Computed values

We ran r2SCAN+rVV10 on Zn₂OS (P3, trigonal) and found that its density is 4.84 g/cm^3, its signed distance to the hull of all other phases (positive above) is 57 meV per atom and its cohesive energy per atom is 3.59 eV/atom.
We ran DFT-r2SCAN on the (201) Hf₂Ti₃C₄ surface (C2/m, monoclinic) and found that its work function Φ is 3.53 eV.
When TaFeAl2 (Cmcm) is calculated with DFT-r2SCAN, the density is 8.15 g/cm^3, the signed distance to the hull of all other phases (positive above) is 204 meV per atom, the cohesive energy per atom is 5.09 eV/atom and the electronic density of states at the Fermi level N(EF) is 0.45 per eV per atom.
We ran DFT-r2SCAN on CrCoIrPdPtZn₃ (P4mm, tetragonal) and found that its total magnetic moment per atom is 0.23 μB/atom.
We ran DFT-r2SCAN on Sc2CrS4 (I41/amd) and found that its atomic volume is 20.6 A^3/atom.
When Ni₄AgZn₄Al (P4/m, tetragonal) is calculated with r2SCAN+rVV10, the E_form is -0.28 eV/atom.
When Ba2OI2 (Ibam) is calculated with DFT-r2SCAN, the atomic volume is 36.5 A^3/atom.
We ran DFT-r2SCAN on CaCu6O8 (Fm-3m) and found that its compression modulus is 141 GPa.
We ran PBEsol+DMFT at 600 K, paramagnetic on Mn₂SiO₅ (P-1, triclinic) (double counting: following, bands: pbesol, kelvin: 600) (remark: probably too wide) and found that its DMFT band gap in the paramagnetic phase is 2.7 eV.
We ran DFT-HSE06 on AlAsO4 (P3121) and found that its calculated minimum direct energy gap is 6.35 eV.
We ran DFT-HSE06 on SnP₂O₇ (R-3, rhombohedral) and found that its calculated minimum direct energy gap is 6.64 eV.
When ScHf(CN₂)₂N (P1, triclinic) is calculated with r2SCAN+rVV10, the atomic volume is 13.1 A^3/atom.
We ran r2SCAN+U+rVV10 on PbMnZrO5 (R3) and found that its calculated energy band gap is 1.53 eV.
We ran r2SCAN+rVV10 on AgSc₂O₂(PO₄) (P2₁/c, monoclinic) and found that its total magnetic moment per atom is 0.00 μB/atom.
We ran PET-OMAD, anharmonic (SCPH), static frequency at 300 K, on a structure that the potential relaxed and DFT didn't on BaInReO₆ (P-6c2, hexagonal) (temperature: 300) and found that its static-limit frequency of the softest q = 0 optical phonon at 300 K from SCPH with a machine-learned force field is 41 cm-1.
When Ni₂Sc₂Te₅ (P-1, triclinic) is calculated with r2SCAN+rVV10, the atomic volume is 26.1 A^3/atom.
We ran DFT-r2SCAN on ZrTiGe₂N₅ (C2/m, monoclinic) and found that its atomic volume is 11.6 A^3/atom.
We ran DFT-r2SCAN on PaMn₃Ni₂ (Amm2, orthorhombic) and found that its density is 9.34 g/cm^3, its signed distance to the hull of all other phases (positive above) is 46 meV per atom, its cohesive energy per atom is 4.39 eV/atom and its electronic density of states at the Fermi level N(EF) is 0.94 per eV per atom.
We ran DFT-HSE06 on MgZn3S4 (I4/mmm) and found that its calculated energy band gap is 0.83 eV. Experiment gives Zn0.75Mg0.25S (alloy, P63mc) a band gap of 3.95 eV (film, 300 K, optical transmission).
When MnGeBO₅ (Pnnm, orthorhombic) is calculated with r2SCAN+U, the calculated energy band gap is 2.18 eV.
When NiN2O6 (P-3) is calculated with the learned potential PET-OMATPES, at its own relaxed structure and not DFT's, the volume after relaxation with a machine learning potential is 10.30 A^3/atom, the formation energy ΔEf with structures relaxed and evaluated by a machine-learned interatomic potential is -0.425 eV/atom and the ΔE_MLIP vs. competing phases (all phases MLIP-relaxed) is -72 meV per atom. As measured, NiN2O6 (phase not stated) has a formation enthalpy of -428 kJ/mol. As measured, NiN2O6 (Pa-3) has a volume of 10.85 Å³/atom (diffraction).
We ran r2SCAN with spin-orbit coupling on TaTcOsGe (F-43m) and found that its energy gap at the r²SCAN level with spin–orbit interaction is 0.00 eV.
When YCu₃O₆ (P-3m1, trigonal) is calculated with DFT-r2SCAN, the calculated minimum direct energy gap is 0.90 eV.
We ran r2SCAN+rVV10 on Bi₂PN (P2, monoclinic) and found that its E_form is -0.10 eV/atom.
When Al₄Ge₃SiSe₄ (Pm, monoclinic) is calculated with DFT-HSE06, the calculated energy band gap is 1.51 eV.
We ran DFT-r2SCAN on Sc₂FeRh (Fm-3m, cubic) and found that its atomic volume is 16.7 A^3/atom.
When V₂O₅ (P-62m, hexagonal) is calculated with r2SCAN+rVV10, the E_form is -2.29 eV/atom. Measurements on V2O5 (Pmmn) find a formation enthalpy of -1551 kJ/mol (powder, 298 K, standard enthalpy quoted from the CRC Handbook).
We ran r2SCAN+U on Mn₂Fe₂OsF₁₅ (R-3c, rhombohedral) and found that its total magnetic moment per atom is 0.00 μB/atom.
We ran DFT-r2SCAN on bcc Fe and found that its E_form is 0.00 eV/atom.
We ran DFT-r2SCAN on TiVRuAl (F-43m, cubic) and found that its shear modulus G is 81 GPa and its E is 211 GPa.
We ran r2SCAN with spin-orbit coupling, self-consistent on Mn2Te3 (P-31c) and found that its MAE per unit volume K in r2SCAN with self-consistent spin-orbit coupling is 3.29 MJ/m³ and its MAE per magnetic atom (r2SCAN, self-consistent) is 1.371 meV.
When Sc₃Co₃SnSi₂ (P-62m, hexagonal) is calculated with DFT-r2SCAN, the atomic volume is 16.0 A^3/atom.